Simulation summary

r2SCAN gives triclinic Na₂Cu₂Si₄O₁₁ (space group P1̄) an average volume per atom of 14 A^3/atom. In the lab, it shows a volume of 13.62 Å³/atom (298 K, diffraction). r2SCAN+rVV10 predicts that rhombohedral Bi₃In₃Se₈ (space group R3̄m) has an average volume per atom of 30 A^3/atom.